How well do first-principles methods describe NH4BPO4F (P213)?

Density
- expt.: 2.168 g/cm³ (cubic, X-ray density)
- calculated, DFT-r2SCAN: 2.15 g/cm³

Volume
- expt.: 9.11 Å³/atom (293 K, diffraction)
- calculated, DFT-r2SCAN: 9.21 Å³/atom